α-FeP₄ (P2₁/c), r²SCAN-relaxed geometry by G0W0@r²SCAN => calculated minimum direct energy gap 1.32 eV; vs expt.: band gap = 0.32 eV (monoclinic, 300 K, thermal gap, twice the resistivity activation energy, resistivity vs temperature)
orthoferrite YbFeO3 (Pnma) by r²SCAN+rVV10 => a 5.552 Å, cell length b 7.506 Å, lattice parameter c 5.202 Å; vs expt.: a = 5.557, b = 7.57, c = 5.233 Å (diffraction, on the paper's own axes)
RbCuZrSe3 (Cmcm), on the r2SCAN+rVV10 structure by r²SCAN+rVV10 with independent particles and HSE06's gap, where absorption reaches 1 per μm => calculated Eg (optical) 1.04 eV; vs expt.: band gap = 0.95 eV (diffuse reflectance)
CrB-type NiZr by HSE06+D3 => a 3.166 Å, cell length b 9.869 Å, lattice parameter c 4.013 Å; vs expt.: a = 3.268, c = 4.101 Å (on the paper's own axes)
chalcostibite CuS₂Sb (Pnma) by optB86b-vdW => a 6.077 Å, cell length b 3.801 Å, lattice parameter c 14.363 Å; vs expt.: a = 6.016, b = 3.797, c = 14.499 Å (powder XRD, on the paper's own axes)
alpha-BeO by r²SCAN0 => a 2.675 Å, lattice parameter c 4.342 Å; vs expt.: a = 2.7, c = 4.38 Å (wurtzite)
Cs2TlAgBr6 (Fm-3m) by r²SCAN+rVV10 => a 11.046 Å; vs expt.: a = 11.08 Å
YAlO3 (Pnma) by rVV10 => a 5.396 Å, cell length b 7.467 Å, lattice parameter c 5.237 Å; vs expt.: a = 3.68 Å (perovskite, cubic or pseudocubic cell, on the paper's own axes)
C15 LuRh₂ (Fd-3m) by DFT (PBEsol) => a 7.370 Å; vs expt.: a = 7.404 Å (C15)
L21 Cu₂NiSn by r2SCAN meta-GGA => volume 13.5 A^3/atom; vs expt.: volume = 13.26 Å³/atom (diffraction)
chalcopyrite CuFeS₂ by DFT (PBE) => calculated band-gap energy 0.00 eV; vs expt.: band gap = 0.53 eV (chalcopyrite)
ClFeO (Pmmn) by DFT-LDA => modulus of elasticity in shear (isotropic) 34.5 GPa, isotropic modulus of elasticity E 87.0 GPa, ν (polycrystalline) 0.261, elastic constant C11 199 GPa, elastic constant C12 59.0 GPa, elastic constant C13 26.3 GPa
Cr₃Ir (Pm-3n) by BEEF-vdW => Cr spin magnetic moment ms 1.34 μB
hexagonal B₂V by vdW-DF-cx => a 2.991 Å, lattice parameter c 3.004 Å; vs expt.: a = 3, c = 3.06 Å (C32)
AlB2-type B₂Mn (P6/mmm) by rev-vdW-DF2 => speed of sound for longitudinal waves 9.10 km/s, transverse sound velocity vt 5.47 km/s, TD 905 K; vs expt.: Debye temperature = 630 K (calorimetric, low temperature, acoustic modes only convention, low-temperature heat capacity)
Ba₃Dy₂P₄S₁₆ (Pbcn) by r²SCAN+D4 => a 19.138 Å, cell length b 10.268 Å, lattice parameter c 12.621 Å; vs expt.: a = 19.112, b = 10.265, c = 12.602 Å (293 K, diffraction, on the paper's own axes)
Pb2MnO4 (P-421c) by RPBE => Mn spin magnetic moment ms 2.43 μB
Ag₂Cs₂S₄Ti (P4₂/mcm), structure relaxed with r2SCAN+rVV10 by CAM-B3LYP => calculated minimum direct energy gap 5.69 eV
EuKPSe₄ (P2₁/m) by r2SCAN meta-GGA => a 6.891 Å, cell length b 6.961 Å, lattice parameter c 9.059 Å, unit-cell angle β 107.33 degrees; vs expt.: a = 6.847, b = 6.952, c = 9.044 Å (crystal structure refinement, on the paper's own axes)
karrooite (MgO₅Ti₂) (Cmcm) by r²SCAN0 => enthalpy of formation -3.35 eV atom⁻¹; vs expt.: formation enthalpy = -2509 kJ/mol (298 K, NIST-JANAF thermochemical tables)
alpha-H₂Mg by rVV10 => a 4.506 Å, lattice parameter c 3.000 Å; vs expt.: a = 4.517, c = 3.021 Å (rutile, 298 K)
cubic Br₄Ti by PBE0 => calculated minimum direct energy gap 4.90 eV
B2 CsI by r²SCAN+D4 => speed of sound for longitudinal waves 2.29 km/s, transverse sound velocity vt 1.34 km/s, TD 121 K; vs expt.: longitudinal speed of sound = 2.212 km/s (CsCl structure, polycrystal, derived from elastic constants and density, VRH average), transverse speed of sound = 1.267 km/s (CsCl structure, polycrystal, derived from elastic constants and density, VRH average), Debye temperature = 101 K (calorimetric, approximate high-temperature limit)
rock-salt AgBr (Fm-3m) by r²SCAN+D3 => static k value 11.3; vs expt.: static permittivity = 12.5 (295 K)
alpha-Zn3P2 (P42/nmc), on the r2SCAN structure by G0W0@r²SCAN => calculated minimum direct energy gap 1.21 eV; vs expt.: band gap = 1.5 eV (300 K, direct)
Al₂Fe₃Si₄ (Cmcm) by optB86b-vdW => Fe spin magnetic moment ms 0.00 μB
LiBa4Ga5Se12 (P-421c) by HSE06+D3 => enthalpy of formation -1.45 eV atom⁻¹
rhombohedral Sb₂Te₃ by r2SCAN meta-GGA => speed of sound for longitudinal waves 2.59 km/s, transverse sound velocity vt 1.55 km/s, TD 147 K; vs expt.: longitudinal speed of sound = 2900 m/s (bulk reference value), transverse speed of sound = 1.75 km/s (polycrystal, 300 K, resonant ultrasound), Debye temperature = 160 K (approximate value)
defect chalcopyrite HgGa2Se4 (I-4) by r²SCAN0 => calculated minimum direct energy gap 2.79 eV; vs expt.: smallest direct gap = 1.95 eV (thiogallate, 300 K, optical)
YCu2 (Imma) by SCAN => modulus of elasticity in shear (isotropic) 19.4 GPa, isotropic modulus of elasticity E 54.4 GPa, ν (polycrystalline) 0.398, elastic constant C11 139 GPa, elastic constant C12 64.6 GPa, elastic constant C13 99.5 GPa
K₂Se₆Sn₂Zn (P4/ncc), structure relaxed with r2SCAN+rVV10 by PBE0 => calculated band-gap energy 3.17 eV; vs expt.: K2Se6Sn2Zn (tetragonal): band gap = 1.71 eV
spinel CdS₄Tm₂, r²SCAN-relaxed geometry by r²SCAN0 (remark: 4f levels left out) => calculated band-gap energy 3.11 eV; vs expt.: optical gap = 2.4 eV (spinel, approximate, optical absorption)